{"compound": "Ni2Co3Si10", "space_group": "#166", "system": "under uniaxial strain of -2% in the [1-100] direction", "method": "r2SCAN", "unit-cell edge length c [Å]": 46.55, "crystallographic density Dx [g/cm^3]": 5.077, "nearest-neighbor distance averaged over all atoms [Å]": 2.271, "minimum first-shell coordination distance d_min of Co [Å]": 2.242, "maximum distance from Co to its first-shell neighbors [Å]": 2.329, "strain averaged over the two transverse directions [%]": 0.628}
{"compound": "Ge9Si", "space_group": "#119", "system": "applied [100]–[001] shear of +1.5%", "method": "Tersoff (force field)", "remark": "without LO-TO splitting", "top zone-centre optical mode [cm-1]": 433}
{"compound": "Pt4GeSi3", "space_group": "Pm", "system": "-2.4% biaxial strain in the (100) plane", "method": "PBE", "maximum distance from Pt to its first-shell neighbors [Å]": 3.153, "out-of-plane strain ε⊥ for the (100) orientation [%]": 2.958}
{"compound": "SnCsBr2I", "space_group": "#38", "method": "PBE+D3(BJ)", "volume [Å^3/atom]": 42.6}
{"compound": "SnFe6LiGe3", "space_group": "#160", "system": "(0001) plane strained biaxially by -2.4%", "method": "SevenNet-l3i5 (machine-learned potential)", "E_strained − E_unstrained [meV atom⁻¹]": 9.446, "mean biaxial stress (tension positive) [GPa]": -4.927}
{"compound": "Ta3Nb2", "space_group": "#139", "method": "PET-MAD-S 1.6 (machine-learned potential)", "ΔEf [eV/atom]": 0.00}
{"compound": "HfZr3O8", "space_group": "I4/mmm", "method": "LDA", "remark": "doubtful: it includes the strain energy of another functional's geometry", "ΔEf [eV/atom]": -3.94}
{"compound": "W4Se5Te3", "space_group": "#156", "system": "under uniaxial strain of -0.5% in the [1-100] direction", "method": "SevenNet-0+D3(BJ) (machine-learned potential)", "E_strained − E_unstrained [meV atom⁻¹]": 0.130, "uniaxial tensile stress (negative in compression) [GPa]": -0.389}
{"compound": "Ga2SeS", "system": "isolated sheet, biaxially strained in plane by +4.5%", "method": "PBE", "remark": "doubtful", "ionization energy [eV]": 5.72}
{"compound": "In6MoO12", "space_group": "R-3", "method": "PBEsol+U", "average electron effective mass [m₀]": 0.26}
{"compound": "Ta2Nb3N5", "space_group": "P-6m2", "system": "-1.2% biaxial strain in the (0001) plane", "method": "PBEsol", "volume [Å^3/atom]": 10.4}
{"compound": "SnGeO4", "space_group": "#65", "system": "(001) plane strained biaxially by +3%", "method": "rigid-ion Morse (force field)", "lowest zone-center optical phonon frequency (negative if imaginary) [cm-1]": 171.3}
{"compound": "MgCuZn2O4", "space_group": "Cm", "method": "MACE-MPA-0 (machine-learned potential)", "remark": "without LO-TO splitting", "top zone-centre optical mode [cm-1]": 514}
{"compound": "Ni3NCl3", "space_group": "#221", "method": "PET-OMat-S (machine-learned potential)", "GH [GPa]": 40.25, "isotropic Young's modulus in the Voigt–Reuss–Hill (VRH) scheme [GPa]": 106.2, "second-order elastic constant C11 [GPa]": 166.3, "second-order elastic constant C12 [GPa]": 63.31, "second-order elastic constant C44 [GPa]": 34.13}
{"compound": "CoAl", "space_group": "P213", "system": "+1.2% biaxial strain in the (111) plane", "method": "PET-OMat-S (machine-learned potential)", "E_strained − E_unstrained [meV atom⁻¹]": 2.608, "mean biaxial stress (tension positive) [GPa]": 2.837}
{"compound": "PbSrCe2O6", "space_group": "#146", "method": "PBEsol", "a-axis length [Å]": 6.096, "unit-cell edge length c [Å]": 15.02, "crystallographic density Dx [g/cm^3]": 6.917, "nearest-neighbor distance averaged over all atoms [Å]": 2.287, "minimum first-shell coordination distance d_min of Ce [Å]": 2.213, "maximum distance from Ce to its first-shell neighbors [Å]": 2.284}
{"compound": "LiMgP", "space_group": "#62", "method": "PBE", "computed minimum direct band gap [eV]": 1.088}
{"compound": "wurtzite InN", "space_group": "#186", "system": "(0001) plane strained biaxially by +0.5%", "method": "PBE", "a-axis length [Å]": 3.591, "unit-cell edge length c [Å]": 5.755, "crystallographic density Dx [g/cm^3]": 6.657, "nearest-neighbor distance averaged over all atoms [Å]": 2.184, "minimum first-shell coordination distance d_min of N [Å]": 2.184, "maximum distance from N to its first-shell neighbors [Å]": 2.190, "experiment": "unstrained InN (hexagonal, P63mc): density = 6.88 g/cm³ (298 K); unstrained InN (wurtzite, P63mc): a = 3.538, c = 5.703 Å"}
{"compound": "Tl2SbBr", "space_group": "#187", "method": "rev-vdW-DF2", "ΔEf [eV/atom]": -0.29}
{"compound": "Sn3Ge5Se7Te", "space_group": "#6", "system": "applied [100]–[010] shear of +1.8%", "method": "LDA", "hole effective mass (harmonic mean over directions) [m₀]": 0.273, "E_strained − E_unstrained [meV atom⁻¹]": 1.096, "shear stress [GPa]": 0.817}
{"compound": "AlBN2", "space_group": "#156", "system": "(0001) plane strained biaxially by +3%", "method": "r2SCAN", "remark": "doubtful", "average electron effective mass [m₀]": 0.89}
{"compound": "GaCuSe2", "space_group": "#194", "system": "(0001) plane strained biaxially by +3%", "method": "PBEsol", "remark": "doubtful", "density of electronic states g(E) within roughly 0.2 eV on either side of the Fermi level [states/eV per atom]": 0.038}
{"compound": "Co2PtPdNi4", "space_group": "Pmmm", "method": "MACE-MPA-0 (machine-learned potential)", "volume [Å^3/atom]": 12.2}
{"compound": "2H-AlN", "method": "LDA", "total (electronic + ionic) dielectric constant": 8.5, "experiment": "static permittivity = 9 (approximate)"}